compound, space group, method, result, experimental value
orthorhombic Si2CN4, #41, r²SCAN, magnetic moment 0.00 μB per atom, -
cubic yttrium hexaboride(211) surface, #221, r²SCAN, surface energy 1.99 J/m², -
cryolite-type ScNa3Cl6, -, GGA-PBE, shear modulus 10.1 GPa; Young's modulus 26 GPa, -
Ag2ZrCl6, P-31c, r²SCAN, electronic permittivity by r2SCAN 4.04, -
orthorhombic Bi3Rh, #62, r²SCAN, volume 27.7 Å³ per atom, -
CaAlSiN3, P21, HSE, calculated least direct gap 4.77 eV, "CaAlSiN3 (alloy, Cmc21): band gap = 5.0 eV"
tetragonal Th4Y4La3, #139, r²SCAN, volume 33.8 Å³ per atom, -
Li2PdI6, P-31m, HSE, calculated least direct gap 1.35 eV, -
monoclinic V2OF2, #15, r²SCAN+U+rVV10, formation energy -2.51 eV per atom, -
rhombohedral InRbCs2Cl6, #148, r²SCAN+rVV10, volume 33.6 Å³ per atom, -
rhombohedral Co2ZrB, #166, GGA-PBE, formation energy -0.25 eV per atom, -
orthorhombic lithium orthotitanate, #63, r²SCAN, formation energy -2.58 eV per atom, -